Be<sub>2</sub>SnGePAs<sub>3</sub> [P1], pressure: 1.5 GPa by r2SCAN => volume 20.0 Å³ per atom
Ca<sub>3</sub>AsClBr<sub>2</sub> [P4/mmm] by PET-OMat-S (machine-learned potential) => volume 29.4 Å³ per atom
TiRh<sub>7</sub> [Fm-3m], -2% isotropic strain within the (110) plane by HSE06 => volume 13.3 Å³ per atom
Ga2CrTeO8 [Cmmm] by SevenNet-0 (machine-learned potential) => volume 10.7 Å³ per atom
Sr<sub>2</sub>Ni<sub>2</sub>As<sub>2</sub>N [C2/m] by SevenNet-l3i5 (machine-learned potential) => volume 19.9 Å³ per atom
SrCoNi4 [P-6m2] by PET-OMat-S (machine-learned potential) => volume 14.5 Å³ per atom
Nb<sub>2</sub>Re<sub>2</sub>S<sub>7</sub>Te [Pm] by r2SCAN+D3(BJ) => volume 19.2 Å³ per atom
Al5N3PAs [C2221] by PBEsol => volume 14.1 Å³ per atom
NbTe [P63/mmc] by vdW-DF3-opt1 => volume 21.4 Å³ per atom
ε-nickel nitride, +2% isotropic strain within the (10-10) plane by SevenNet-l3i5 (machine-learned potential) => volume 10.0 Å³ per atom
gadolinium vanadate (GdVO<sub>4</sub>) [I4<sub>1</sub>/amd] by PET-OMat-S (machine-learned potential) => volume 14.2 Å³ per atom; vs measured: volume 13.63 Å³/atom (diffraction)
Li<sub>2</sub>CrI<sub>4</sub> [C2/m] by PBEsol => volume 28.5 Å³ per atom
InAu<sub>2</sub>Bi [Amm2] by PBEsol => volume 23.5 Å³ per atom
Fe<sub>2</sub>Ni<sub>12</sub>GaSn [I4/mmm] by PBEsol => volume 11.2 Å³ per atom
Si<sub>2</sub>H<sub>2</sub>Cl<sub>4</sub> [P2<sub>1</sub>/c], pressure: 1 GPa by SevenNet-0+D3(BJ) (machine-learned potential) => volume 20.5 Å³ per atom
Ag<sub>2</sub>GeS<sub>3</sub> [Cmc2<sub>1</sub>], +2.4% isotropic strain within the (100) plane by r2SCAN => volume 22.6 Å³ per atom; vs measured: unstrained Ag2GeS3 (Cmc21): volume 22.06 Å³/atom (diffraction)